{"formula": "monoclinic Ge1 K1 Mg3 P4 Rb1", "sg": "P2", "xc": "PBEsol+D3(BJ)", "formation energy from the elements [eV atom⁻¹]": -0.52}
{"formula": "wurtzite BeO", "sg": "P63mc", "xc": "DFT-PBEsol", "Tr(κ_L)/3 at room temperature [W m-1 K-1]": 357.5, "300 K lattice thermal conductivity (LTC) transverse to the c axis [W m-1 K-1]": 358.3, "c-axis lattice thermal conductivity at room temperature [W m-1 K-1]": 356.0, "directionally averaged lattice thermal conductivity at room temperature without isotope scattering [W m-1 K-1]": 364.9, "lab value": "thermal conductivity = 260 W/(m K) (ceramic, 293 K), thermal conductivity = 370 W/(m K) (bromellite, in the basal plane), thermal conductivity = 250 W/(m K) (substrate)"}
{"formula": "trigonal Al2 Co2 Ge1", "sg": "P-3m1", "xc": "DFT-PBEsol", "cell volume per atom [Å3/atom]": 13.2}
{"formula": "monoclinic Ge1 Pt3 Se4 Te4", "sg": "Cm", "xc": "r2SCAN+rVV10", "N(E) within ~0.4 eV of E_F [states/eV per atom]": 0.244, "modulus of rigidity (Hill average) [GPa]": 25.77, "VRH Young's modulus [GPa]": 64.16, "largest normal-mode wavenumber at the simulation cell's Brillouin-zone center [cm-1]": 204.2, "Poisson's ratio (Hill)": 0.245, "longitudinal sound speed in the polycrystalline material [km/s]": 2.974}
{"formula": "hexagonal Ba1 Ge1 Zn1", "sg": "P6₃/mmc", "case": "+2.4% biaxial strain in the (0001) plane", "xc": "MACE-MPA-0 (machine-learned potential)", "remark": "without LO-TO splitting", "highest phonon wavenumber at q = 0 (without LO–TO splitting) [cm-1]": 143}
{"formula": "tetragonal Fe1 Ni1 Pt2", "sg": "P4/mmm", "case": "-2.25% uniaxial strain along [001], other dimensions held", "xc": "MACE-MPA-0 (machine-learned potential)", "strain energy [meV per atom]": 5.355, "tension-positive uniaxial stress [GPa]": -6.093}
{"formula": "rhombohedral Cd1 O8 Sn2 Zn3", "sg": "R-3m", "xc": "DFT-r2SCAN", "remark": "doubtful", "m_h* (harmonic average over directions) [m0]": 1.627}
{"formula": "rhombohedral F3 K3 O3 W1", "sg": "R3", "xc": "r2SCAN+D3(BJ)", "static relative permittivity": 6.6}
{"formula": "rutile HfO₂", "case": "+2% biaxial strain in the (001) plane", "xc": "LAK", "cell volume per atom [Å3/atom]": 13.0, "lab value": "unstrained HfO2 (P21/c): volume = 11.53 Å³/atom (diffraction)"}
{"formula": "rhombohedral Cu1 Ir1", "sg": "R-3m", "xc": "DFT-r2SCAN", "computed electronic band gap [eV]": 0.00}
{"formula": "tetragonal Ag5 Sb1 Y1", "sg": "P4/mmm", "xc": "SevenNet-0 (machine-learned potential)", "remark": "doubtful: it relaxed to a cell whose proportions differ from the given one's by over 8%", "incompressibility [GPa]": 66}
{"formula": "α-TiPd", "xc": "BEEF-vdW", "cell volume per atom [Å3/atom]": 15.9, "lab value": "TiPd (Pm-3m): volume = 16.08 Å³/atom (diffraction)"}
{"formula": "monoclinic Br8 Ti1 Zr1", "sg": "P2", "xc": "B3LYP+SOC", "computed electronic band gap [eV]": 3.31}
{"formula": "orthorhombic Li2 Na1 S9", "sg": "Imm2", "xc": "MACE-MPA-0 (machine-learned potential)", "remark": "doubtful: it relaxed to a cell whose proportions differ from the given one's by over 8%", "cell volume per atom [Å3/atom]": 22.1}
{"formula": "tetragonal Al1 Au1 Se2", "sg": "I-42d", "xc": "DFT-r2SCAN", "softest optical mode frequency at q = 0 (negative if unstable) [cm-1]": -28.87}
{"formula": "hexagonal Cs1 Nb1 S2", "sg": "P-6m2", "xc": "DFT (LDA)", "computed electronic band gap [eV]": 0.00}
{"formula": "trigonal Bi4 S3 Sb2", "sg": "P-3m1", "xc": "DFT (LDA)", "m_h* (harmonic average over directions) [m0]": 0.173, "modulus of rigidity (Hill average) [GPa]": 30.56, "VRH Young's modulus [GPa]": 76.29, "second-order elastic constant C11 [GPa]": 106.5, "second-order elastic constant C12 [GPa]": 31.79}
{"formula": "tetragonal Hf2 Mg1 N1 Sc1", "sg": "P4/mmm", "xc": "PET-MAD-S 1.6 (machine-learned potential)", "modulus of rigidity (Hill average) [GPa]": 67.38, "VRH Young's modulus [GPa]": 168.6, "second-order elastic constant C11 [GPa]": 199.0, "second-order elastic constant C12 [GPa]": 92.25, "second-order elastic constant C13 [GPa]": 71.33, "second-order elastic constant C33 [GPa]": 159.7}
{"formula": "ZrTiNi6", "sg": "Cmmm", "xc": "r2SCAN+rVV10", "cell volume per atom [Å3/atom]": 12.1}
{"formula": "cubic Ir1 Mg1 Ti1 Tl1", "sg": "F-43m", "xc": "DFT-PBEsol", "cell volume per atom [Å3/atom]": 16.7}
{"formula": "Sc2PBi", "sg": "P63/mmc", "case": "+0.5% biaxial strain in the (11-20) plane", "xc": "r2SCAN+SOC", "computed electronic band gap [eV]": 0.00}
{"formula": "TaZr3C4", "sg": "Pm-3m", "case": "on the lattice of TaTi3C4", "xc": "r2SCAN+SOC", "N(E) within ~0.2 eV of E_F [states/eV per atom]": 0.188}
{"formula": "CuPdIn", "sg": "C2/m", "xc": "DFT-PBEsol", "cell volume per atom [Å3/atom]": 15.4}
{"formula": "orthorhombic C1 Hf2 N3 Nb2", "sg": "Cmmm", "xc": "DFT-r2SCAN", "formation energy from the elements [eV atom⁻¹]": -1.38}
{"formula": "rhombohedral Al5 P4 Sb1", "sg": "R3m", "xc": "PET-MAD-S 1.6 (machine-learned potential)", "softest optical mode frequency at q = 0 (negative if unstable) [cm-1]": 51.85}
{"formula": "monoclinic Al1 Br4 I2 Mg1 Tl1", "sg": "C2", "xc": "DFT-PBEsol", "polycrystalline transverse sound velocity [km/s]": 1.224, "elastic-constant Debye temperature T_D [K]": 127.4}
{"formula": "monoclinic N4 Zr3", "sg": "C2/m", "xc": "DFT-PBEsol", "incompressibility [GPa]": 196, "lab value": "N4 Zr3 (cubic (c-N4 Zr3), I-43d): bulk modulus = 219 GPa"}
{"formula": "orthorhombic Ga4 In1 P2 Sb3", "sg": "Imm2", "xc": "DFT-PBEsol", "modulus of rigidity (Hill average) [GPa]": 33.65, "VRH Young's modulus [GPa]": 84.77, "largest normal-mode wavenumber at the simulation cell's Brillouin-zone center [cm-1]": 345.6, "alloy formation enthalpy from the Imm2 parent compounds InGa₄Sb₅ and InGa₄P₅ [meV per atom]": 45.83, "Poisson's ratio (Hill)": 0.260, "hardness (Vickers, empirical estimate) [GPa]": 5.081}
{"formula": "MgZn4O5", "sg": "I4/mmm", "xc": "DFT-PBEsol", "cell volume per atom [Å3/atom]": 9.7}
{"formula": "monoclinic Cl4 F2 K1 Rb1 Si1", "sg": "Cm", "xc": "WC", "formation energy from the elements [eV atom⁻¹]": -2.24}
{"formula": "NiCoO2", "sg": "R-3m", "xc": "MACE-MPA-0 (machine-learned potential)", "cell volume per atom [Å3/atom]": 10.5}
{"formula": "tetragonal Al1 C1 In1 Zr2", "sg": "P4/mmm", "xc": "PET-OMAD-S (machine-learned potential)", "softest optical mode frequency at q = 0 (negative if unstable) [cm-1]": 118.1}